Within MEAM (force field), C4Si (R3m, #160) ([0001] axis strained uniaxially by +1.2%) is found to have an average volume per atom of 6.9 Å3/atom.
wurtzite InSb (P63mc) was studied in SCAN, where its average volume per atom equals 34.3 Å3/atom. In the lab, InSb (F-43m) shows a volume of 33.85 Å³/atom (diffraction).
La3AsS (P21/m, #11) was studied in HSE06, where its average volume per atom equals 29.5 Å3/atom.
InSnPS6 (R3, #146) was studied in GGA-PBEsol, where its average volume per atom equals 20.3 Å3/atom.
Within HSE06, PbAg2GeO4 (I222, #23) is found to have an average volume per atom of 15.0 Å3/atom.
Within r²SCAN, PdNi7Ge4 (P-3m1, #164) is found to have an average volume per atom of 12.0 Å3/atom.
Within PET-MAD-S 1.6 (machine-learned potential), ZnGa2S2TeSe (P1, #1) ([001] axis strained uniaxially by -0.8%) is found to have an average volume per atom of 24.1 Å3/atom.
Within GGA-PBEsol, PtCo5Al6 (Cmmm) (at 2 GPa) is found to have an average volume per atom of 11.7 Å3/atom.
CaAuO2 (Cmmm, #65) was studied in GGA-PBEsol, where its average volume per atom equals 13.6 Å3/atom.
Within HSE06, M-Nb2O5 (I4/mmm, #139) is found to have an average volume per atom of 14.1 Å3/atom. Experiment gives it a volume of 14.29 Å³/atom (diffraction).
Within r²SCAN, Ti5MoCu4 (P4/mmm) is found to have an average volume per atom of 14.7 Å3/atom.
Within r²SCAN, MgScCuZn (P4/nmm, #129) is found to have an average volume per atom of 17.1 Å3/atom.